Calculated properties

We ran DFT-r2SCAN on the (100) surface of Ca8Ni (Fm-3m) (no spin) and found that its specific surface energy is 0.52 J/m2. We ran DFT-r2SCAN on Cd1 O1 Zr3 (Cmcm, No. 63) and found that its bulk elastic modulus is 131 GPa. We ran DFT-r2SCAN on Bi2 Ca3 O1 (Pbam, No. 55) and found that its calculated E_gap is 0.00 eV. We ran DFT-r2SCAN on Ag3 Pd1 (I4/mmm, No. 139) and found that its volume is 16.6 Å3/atom. We ran Boltzmann equation in the hybrid HSE06 on Hg1 Mg3 Te4 (P-43m, No. 215) and found that its fractional contribution of the wave-like channel to κph at T = 300 K (BTE, HSE06 force constants) is 2.88 %, its lattice thermal conductivity anisotropy ratio κ_max/κ_min at 300 K (BTE, HSE06) is 1.00, its lowest principal lattice thermal conductivity (LTC) at 300 K from an HSE06 phonon BTE calculation is 3.01 W/m-K, its HSE06 mean relative line width of the phonon modes at 300 K from the Peierls-Boltzmann equation is 1.59 % and its average lattice thermal conductivity at 300 K (HSE06) is 3.01 W/m-K. We ran HSE06 with spin-orbit coupling where it matters, at 300 K on AgBiP2Se6 (R-3) (carriers: electrons) and found that its HSE06 electron DOS mass is 2.31 m_0. When Hg2 Yb1 (P6/mmm, No. 191) is calculated with OFR2, the volume is 23.6 Å3/atom. In the lab, Hg2 Yb1 (P-3m1) shows a volume of 24.45 Å³/atom (diffraction). When the (0 0 1) surface plane of As2 Te1 Y3 (I4/mmm, No. 139) is calculated with DFT-r2SCAN, the specific surface energy is 0.53 J/m2. We ran BSE on r2SCAN on Nb2 O8 Sr3 (R-3, No. 148) and found that its O K-edge linear dichroism is 1.10 Mb and its Bethe-Salpeter exciton binding energy Eb of the first O 1s absorption peak is 2.4 eV. When CuN3 (cuprous azide) (I4_1/amd, No. 141) is calculated with DFT-HSE06, the calculated lowest direct bandgap is 2.04 eV. Experiment gives CuN3 (I41/a) a band gap of 4.17 eV. When Zn4Se3S (I-42m) (temperature: 300, bands: hse06, carriers: electrons, doping: 19) is calculated with strained cells' stresses (r2SCAN+rVV10), the longitudinal elastic constant supplied to AMSET is 112 GPa. We ran DFT-r2SCAN on As1 K1 Mg1 O4 (Pna2_1, No. 33) and found that its density ρ is 3.03 g cm⁻³, its energy relative to the most stable decomposition products is 38 meV/atom and its energy of cohesion is 4.52 eV per atom.